Computed values

PbMg2SeTe2 (Imm2), +2% uniaxial strain along [010]; r²SCAN; lattice parameter a 4.498 Å; unit-cell parameter b 4.810 Å; c-axis lattice parameter 19.67 Å; mass density 4.603 g/cm3; mean nearest-neighbour (NN) spacing 2.762 Å; minimum distance from Te to its nearest neighbors 2.777 Å
Mg8S7Se (P3m1), -1% strain applied along the [1-100] axis; SevenNet-l3i5 (machine-learned potential); volume 23.5 Å^3/atom
K2Na2OI2 (I4/mmm); BLYP (remark: doubtful: it includes the strain energy of another functional's geometry); ΔE_f -1.37 eV per atom
W3MoO12 (Cm); PBEsol; volume 14.0 Å^3/atom
CuAgI2 (P-4m2); PBEsol (remark: without LO-TO splitting); highest phonon wavenumber at q = 0 (without LO–TO splitting) 145 cm-1
Sc7AlN8 (R-3m); PET-OMat-S (machine-learned potential); volume 11.1 Å^3/atom
Ag2TaNbO6 (R3); PBE; ΔE_f -1.93 eV per atom
In3AlPSb3 (Pmm2); PET-OMAD-S (machine-learned potential); ΔE_f -0.09 eV per atom
GaAlSb2 (P3m1); GW (G0W0 from PBE); computed bandgap 0.64 eV
TiMoN2 (P4/mmm); PET-OMAD-S (machine-learned potential); lowest optical phonon frequency at Γ (imaginary shown as negative) -265.3 cm-1
TaVO5 (I4mm), at 6 GPa; PBEsol; volume 16.3 Å^3/atom; vs experiment: TaVO5 (Pnma) at ambient pressure: volume 16.19 Å³/atom (diffraction)
SrCaTi2O6 (Cmcm), -1.5% biaxial strain parallel to (010); PET-MAD-S 1.6 (machine-learned potential); energy relative to the unstrained structure 4.977 meV/atom; ⟨σ_∥⟩ (tension positive) -4.529 GPa
Mo (Im-3m); PBE; bulk modulus K 262 GPa; vs experiment: bulk modulus 262 GPa (bcc, 298 K, from elastic constants)
tin diselenide (SnSe2), two-dimensional (2D) nanosheet; PBEsol; CBM effective mass 0.31 m_e
SiGeO4 (Cmmm); PBE; ΔE_f -2.04 eV per atom
IGZO (InGaZnO4) (R3m), -1.5% biaxial strain parallel to (0001); PBE+D3(BJ); CBM effective mass 0.18 m_e; vs experiment: unstrained InGaZnO4 (amorphous): electron mass 0.34 m_e
VNbO4 (Cmmm), +1% biaxial strain parallel to (001); PBEsol; distance from vanadium to the furthest atom in its first coordination sphere 1.989 Å; lattice strain Δd/d_0 of the (001) planes -0.896 %
TiNbAlC (P-3m1), +2.4% [1-100] uniaxial strain, lateral dimensions fixed; PBE; energy relative to the unstrained structure 7.534 meV/atom; axial stress under uniaxial loading (tensile positive) 6.989 GPa
Na3CuI4 (P-43m); MACE-MPA-0 (machine-learned potential); VRH shear modulus G 3.12 GPa; polycrystalline Young's modulus (Hill) 8.77 GPa; elastic constant C11 18.74 GPa; elastic constant C12 13.97 GPa; elastic constant C44 3.73 GPa
L21 Cu2CoSn; PBEsol; volume 13.3 Å^3/atom
anatase (titanium dioxide), at 6 GPa; PBE; volume 11.3 Å^3/atom; vs experiment: TiO2 (I41/amd) at ambient pressure: volume 11.36 Å³/atom (diffraction)
cesium tin(IV) iodide double perovskite, -1% strain applied along the [111] axis; WC; computed bandgap 0.00 eV
AgCu3O2 (Cmce); PBE0; computed bandgap 2.60 eV
GdGaO3 (C2/m); SevenNet-l3i5 (machine-learned potential); ΔE_f -2.65 eV per atom